Calculated properties

TiNbSi4 [F222] by r2SCAN meta-GGA => DOS near E$_F$ (about ±0.2 eV) 0.246 states/eV per atom, directionally averaged bare plasma frequency 4.248 eV, (ρλ)_avg over directions 20.85 10⁻¹⁶ Ω m²
HfIrCu [Cmcm], (010)-plane biaxial strain: +1.6% by r2SCAN meta-GGA => average volume per atom 16.3 Å^3/atom
K$_4$ZnSb$_2$ [R$\bar{3}$m], +2% biaxial (10$\bar{1}$0) strain at constant perpendicular cell length by r2SCAN meta-GGA => lowest Γ-point phonon frequency excluding acoustic modes (imaginary reported as negative) 27.19 1/cm
SrSn2S3 [P-3m1] by TM => reciprocal of the direction-averaged inverse hole effective mass 0.237 m₀
LaSn$_2$Sb [P4/mmm] by DFT (PBEsol) => average volume per atom 26.7 Å^3/atom
ZnYGaSe$_2$STe [P1], keeping the ZnInGaSe$_2$STe lattice by r2SCAN meta-GGA (remark: without LO-TO splitting) => highest phonon wavenumber at q = 0 (without LO–TO splitting) 334 1/cm
Hf$_2$Ta$_2$CN$_3$ [P3m1], keeping the Hf$_2$Zr$_2$CN$_3$ lattice by DFT (PBEsol) => DOS near E$_F$ (about ±0.2 eV) 0.372 states/eV per atom
RaCaSeTe [R3m] by HSE06 hybrid DFT => calculated energy gap 2.48 eV
K2AuH5 [I4mm] by DFT (PBEsol) => elastic stiffness constant C$_{13}$ 10.39 GPa, elastic stiffness constant C$_{33}$ 24.83 GPa, elastic stiffness constant C$_{44}$ 8.76 GPa, ν (Hill average) 0.271, speed of sound (longitudinal, polycrystalline) 2.729 km/s, shear sound speed (polycrystalline) 1.530 km/s
CsAlSi [P6$_3$/mmc] by DFT (PBEsol) => Hill shear modulus 21.88 GPa, Hill Young's modulus E$_H$ 53.61 GPa, elastic stiffness constant C$_{11}$ 92.17 GPa, elastic stiffness constant C$_{12}$ 30.18 GPa, elastic stiffness constant C$_{13}$ 4.64 GPa, elastic stiffness constant C$_{33}$ 50.83 GPa
GaAl$_2$BAs$_4$ [Amm2] by DFT (PBEsol) => m$_e$* 0.17 m₀
GaScIn$_2$N$_4$ [Cm], (100)-plane biaxial strain: -1% by DFT (PBEsol) => calculated energy gap 1.15 eV
ZnCd$_5$S$_2$Te$_4$ [P3m1] by SOGGA => heat of formation -0.38 eV/atom
CsNa2As [R-3m] by PET-MAD-S 1.6 (machine-learned potential) (remark: without LO-TO splitting) => highest phonon wavenumber at q = 0 (without LO–TO splitting) 205 1/cm
Au$_6$BSn$_2$ [Fm$\bar{3}$m] by HSE12 => lowest Γ-point phonon frequency excluding acoustic modes (imaginary reported as negative) 30.05 1/cm
CoAgTe$_4$ [P2/m], pressure: 1.5 GPa by HSE06 hybrid DFT => lowest Γ-point phonon frequency excluding acoustic modes (imaginary reported as negative) 63.03 1/cm
TiRu$_5$ [Cmmm] by BEEF-vdW => DOS near E$_F$ (about ±0.2 eV) 1.152 states/eV per atom
Ga2InAlAs3Sb [Amm2, No. 38], ε_biax = +4.5% in the (001) plane by r2SCAN meta-GGA (remark: without LO-TO splitting) => highest phonon wavenumber at q = 0 (without LO–TO splitting) 302 1/cm
CdZn$_4$S$_3$Se$_2$ [R3m] by DFT (PBEsol) (remark: doubtful) => static k value 9.8
Mg$_2$VI$_6$ [P$\bar{3}$1m] by PBEsol+DMFT => calculated energy gap 2.82 eV
MoW3O12 [Pm] by HSE06 hybrid DFT => average volume per atom 13.9 Å^3/atom
PbSiGe$_2$ [C2/m] by DFT-LDA => DOS near E$_F$ (about ±0.2 eV) 0.087 states/eV per atom, Hill shear modulus 40.26 GPa, Hill Young's modulus E$_H$ 99.32 GPa, ν (Hill average) 0.233, speed of sound (longitudinal, polycrystalline) 4.241 km/s, shear sound speed (polycrystalline) 2.501 km/s
In$_4$N$_2$PAs [I$\bar{4}$2m] by HSE06 hybrid DFT => average volume per atom 20.6 Å^3/atom
Mg$_2$Ag$_2$Ga$_2$SeS$_5$ [P1] by r2SCAN meta-GGA => heat of formation -0.95 eV/atom
Rb2CsKAg4Se4 [C2/m] by r2SCAN meta-GGA => lowest Γ-point phonon frequency excluding acoustic modes (imaginary reported as negative) 38.37 1/cm
silicon(II) sulfide (SiS) [Cmc2$_1$] by DFT-LDA => average volume per atom 20.8 Å^3/atom
BaHfV$_2$O$_8$ [P$\bar{3}$m1], (10$\bar{1}$0)-plane biaxial strain: +2% by DFT (PBEsol) => lowest Γ-point phonon frequency excluding acoustic modes (imaginary reported as negative) -25.69 1/cm, ε$_∞$ (isotropic average) 3.881, orientationally averaged refractive index in the long-wavelength limit 1.970
tantalum(V) oxide (Ta$_2$O$_5$) [Cmmm] by r2SCAN meta-GGA => maximum first-shell Ta–neighbour separation r$_{max}$ 2.205 angstrom
MgHg$_3$Se$_4$ [P$\bar{4}$3m] by DFT-LDA (remark: doubtful: it includes the strain energy of another functional's geometry) => enthalpy of mixing ΔH$_{mix}$ from the F$\bar{4}$3m end members MgSe and HgSe 13.00 meV/atom
MgZnO2 [R3m], at 2 GPa by DFT (PBEsol) => calculated E$_g$^dir 1.666 eV; vs measured: MgZnO2 (alloy, P63mc): band gap = 4.5 eV (film)
PtPdSe$_4$ [C2/m], (100)-plane biaxial strain: -0.75% by HISS => DOS near E$_F$ (about ±0.2 eV) 0.180 states/eV per atom
Y$_2$PdPtAu$_2$Ag$_2$ [C222] by SG4 => heat of formation -0.61 eV/atom